Compound	Symmetry	Case	Method	Remark	Result	experimental value
schafarzikite (FeSb2O4)	-	-	HSE06+D3	D3 may have made this false	mean atomic volume 15.3 A^3/atom	volume 15.58 Å³/atom (diffraction)
Cu2ZnGeSe4 (CZGSe)	I-4	-	BLYP	-	formation energy from the elements -0.40 eV per atom	-
zinc-blende gallium(III) phosphide	F-43m	on the r2SCAN structure	G0W0 from PBE	-	calculated bandgap energy 2.26 eV	band gap 2.27 eV (zincblende, 300 K)
o-Fe7C3	Pnma	-	r2SCAN0	it relaxed far from the starting structure	formation energy from the elements 0.35 eV per atom	-
skutterudite LaRu4P12	-	-	hybrid DFT (HSE06)	-	mean atomic volume 15.2 A^3/atom	-
rock-salt ytterbium monoselenide	-	-	r2SCAN0	-	formation energy from the elements -2.41 eV per atom	formation enthalpy -443.9 kJ/mol (298 K, mean of second and third law, EuSe thermal functions used, Knudsen weight loss)
orthorhombic perovskite sodium magnesium fluoride	-	on the r2SCAN structure	AFQMC, under hydrostatic pressure	in a supercell of 20 atoms, carried to the infinite crystal by the RPA	bulk modulus B0 70 GPa	bulk modulus 75.7 GPa (perovskite, 298 K, adiabatic, Voigt-Reuss-Hill average)
A15 Nb3Ir	-	-	r2SCANh	-	a-axis length 5.142 Å	a = 5.131 Å (A15, 298 K)
Bi12SiO20 (bismuth silicon oxide)	I23	on the r2SCAN structure	HISS	-	calculated bandgap energy 4.15 eV	band gap 3.25 eV (298 K)
Ba9SrTi10O30	P4	-	HSEsol	-	ε∞ 5.12	-
inverse spinel NiFe2O4	Imma	-	hybrid DFT (HSE06)	-	maximum Gamma-point phonon wavenumber with the LO-TO correction 716 cm-1	-
La5Ge3	P6_3/mcm	-	vdW-DF-cx	-	magnetic moment 0.00 μB per atom	-